Simulation summary

Hf3Zr4TaN8 (R-3m, no. 166), point defect Sc_Zr (site 1 of 2), 1 in 8
functional: r²SCAN+SOC
substitution energy: -0.89 eV

LaAgSeTe (R-3m), neutral Ag vacancy, 32-atom cell, from the pure elements
functional: PBEsol
formation energy: 0.57 eV

CaTcF6 (Fm-3m)
functional: SevenNet-l3i5 (machine-learned potential)
shear modulus (VRH average): 23.46 GPa
E_VRH: 62.58 GPa
C11: 146.9 GPa
C12: 20.62 GPa
C44: 10.30 GPa
ν (Hill average): 0.334

Mg2InBi (P4/mmm, no. 123), point defect As_Bi, 1 in 8
functional: HSE06
electronic density of states near the Fermi level (within about 0.4 eV): 0.332 states/eV per atom

Hg5SeTe4 (Cm, no. 8), (010) slab, 9.1 Å film
functional: PBEsol
remark: doubtful: the cells may differ in a second way, such as a distortion that only some of them made, so their differences needn't come from the stated change
E_vac − E_CBM: 4.35 eV

In4S2Se3Te, atomically thin sheet
functional: PBEsol+D3(BJ)
remark: doubtful
E_vac − E_VBM: 5.72 eV

PdNi2P, slab model of the (010) surface, about 8 Å thick (on the ordered crystal's own axes), with Pt for the outermost Pd
functional: PBEsol
mean nearest-neighbour (NN) spacing: 2.259 Å
vertical height h between the lowest and highest atoms: 6.978 Å
minimum distance d_min from a substitution site to any atom in the rest of the slab: 2.337 Å

HfFe2B2 (I4/mmm, no. 139), neutral point defect O_i, 40-atom cell, from the pure elements
functional: r2SCAN
remark: doubtful: two programs disagree under PBEsol
formation energy: 1.63 eV

Heusler Co2FeSi
functional: OFR2
electronic density of states near the Fermi level (within about 0.4 eV): 0.875 states/eV per atom
spin polarization near the Fermi level: -63.66 %
maximum spin magnetic moment on a single atom: 2.867 μ_B
experiment: ordered moment = 2.6 μB (L2_1 full Heusler, for Fe, 300 K, XMCD at L2)

AcOH (F-43m), (110) surface, 10.3 Å film
functional: HSE06
calculated bandgap energy: 3.95 eV

Zn5SSe3Te (R3m, no. 160), point defect Cl_S, 1 in 4
functional: LDA
remark: doubtful: it includes the strain energy of another functional's geometry
substitution energy: 1.24 eV

In2GaSb3 (P21, no. 4), point defect Al_Ga, 1 in 4
functional: MACE-MPA-0 (machine-learned potential)
substitution energy: -0.02 eV

vacancy-ordered double perovskite Rb2PdBr6, (110) slab, 14.6 Å film
functional: HISS
E_vac − E_VBM: 7.67 eV

TaNb2VN4 (P-6m2), (11-20) surface, 5.8 Å film
functional: r2SCAN
remark: doubtful: it includes the strain energy of another functional's geometry
γ_surf: 3.01 J m⁻²

Ga4TeSe2S (P2/m, no. 10)
functional: rev-vdW-DF2
heat of formation: -0.52 eV per atom

PbCd5S3Te3 (Cm)
functional: r2SCAN
calculated widest DOS gap near the Fermi level E_F: 1.356 eV
calculated occupied-unoccupied gap: 1.356 eV

Mg2Cr2O7 (C2/m, no. 12), (110) slab, 4.9 Å film
functional: r2SCAN
magnetization M: 0.18 μ_B/atom

Co2FeAl (Fm-3m, no. 225), point defect Cu_Co, 1 in 16
functional: HISS
electronic density of states near the Fermi level (within about 0.4 eV): 0.292 states/eV per atom
spin polarization near the Fermi level: -11.68 %
total spin moment m_s of the cell: 42.66 μ_B
maximum spin magnetic moment on a single atom: 3.287 μ_B

Ga5Al3AsSb7 (Pmm2, no. 25), point defect Cd_Al (site 2 of 3), 1 in 6
functional: HSE06
remark: doubtful: it includes the strain energy of another functional's geometry
substitution energy: 1.15 eV

Fe3PtNi4 (I4/mmm), Co substituting for Pt, 1 in 4
functional: PBEsol
electronic density of states near the Fermi level (within about 0.4 eV): 0.814 states/eV per atom
spin polarization near the Fermi level: -50.77 %
total spin moment m_s of the cell: 46.48 μ_B
maximum spin magnetic moment on a single atom: 2.810 μ_B

K4ThO4 (C2/m), neutral K vacancy (5-fold site), 27-atom cell
functional: HSE06
calculated widest DOS gap near the Fermi level E_F: 2.168 eV
calculated occupied-unoccupied gap: 0.207 eV
total spin moment m_s of the cell: 1 μ_B
maximum spin magnetic moment on a single atom: 0.230 μ_B

ScTaO4 (Pmn21, no. 31), (010) slab, 12.6 Å film
functional: HSE06
mean nearest-neighbour (NN) spacing: 1.883 Å
distance between the top and bottom atomic planes of the slab: 11.61 Å
minimum interatomic distance: 1.717 Å

Sr2Ni3 (Cmce, no. 64)
functional: SevenNet-l3i5 (machine-learned potential)
shear modulus (VRH average): 19.41 GPa
E_VRH: 51.15 GPa
ν (Hill average): 0.318
polycrystalline longitudinal sound velocity: 3.588 km s⁻¹
polycrystalline transverse sound velocity: 1.855 km s⁻¹
Θ_D (elastic): 225.2 K

MnBiO4 (Cmmm)
functional: PBEsol
magnetization M: 0.50 μ_B/atom